crystal  symmetry  functional  result  expt.
ordered GaAs0.75P0.25  P-43m, No. 215  r²SCANh  calculated minimum direct band gap 1.81 eV; bandgap calculated with spin–orbit coupling (SOC) 1.72 eV; theoretical density 5.06 g/cm^3; decomposition energy ΔE_d (compound minus competing phases) 7 meV per atom  GaAs0.75P0.25 (alloy, F-43m): band gap 1.72 eV (film, photoluminescence)
Cs3Ag2F6  C2/c  HSE06  calculated minimum direct band gap 2.32 eV; bandgap calculated with spin–orbit coupling (SOC) 2.28 eV  -
Ga2SiS  P-4m2  HSE06  calculated minimum direct band gap 1.07 eV; bandgap calculated with spin–orbit coupling (SOC) 1.00 eV; theoretical density 3.79 g/cm^3; decomposition energy ΔE_d (compound minus competing phases) 85 meV per atom  -
CuSbF6  Fm-3m, No. 225  HSE06  calculated minimum direct band gap 1.50 eV; theoretical density 3.53 g/cm^3; decomposition energy ΔE_d (compound minus competing phases) 69 meV per atom  -